Calculated properties

When BaNiO3 (P63/mmc) is measured, the volume is 13.20 Å³/atom (diffraction). hybrid DFT (HSE06) gives 2H-barium nickelate [P6_3/mmc] a volume of 13.2 Å^3/atom.

DFT (r2SCAN) gives trigonal Hg4Mg2SSe5 [P3m1] ((0001) biaxial strain, ε = -1%) a volume of 27.6 Å^3/atom.

r²SCAN+D3(BJ)-ATM gives monoclinic Ga2Al2In3Sb2As5 [Cm] a volume of 26.5 Å^3/atom.

SevenNet-0 (machine-learned potential) gives orthorhombic AgCu3V6 [Amm2] ((100) biaxial strain, ε = +2%) (remark: doubtful: it relaxed to a cell whose proportions differ from the given one's by over 8%) a volume of 13.8 Å^3/atom.

DFT (r2SCAN) gives tetragonal Sn2MoNb5 [P-4m2] ((001) biaxial strain, ε = -2%) a volume of 17.8 Å^3/atom.

When unstrained InP (F-43m) is measured, the volume is 25.41 Å³/atom (diffraction). DFT-LDA predicts that rock-salt InP [Fm-3m] (+1.6% uniaxial strain along [110]) has a volume of 20.3 Å^3/atom.

SevenNet-0 (machine-learned potential) gives monoclinic VNb4TaC3 [Cm] a volume of 13.9 Å^3/atom.

As measured, AlNi (Pm-3m) has a volume of 11.96 Å³/atom (diffraction). MEAM (force field) gives AlNi [C2/m] (remark: doubtful: it relaxed to a cell whose proportions differ from the given one's by over 8%) a volume of 13.0 Å^3/atom.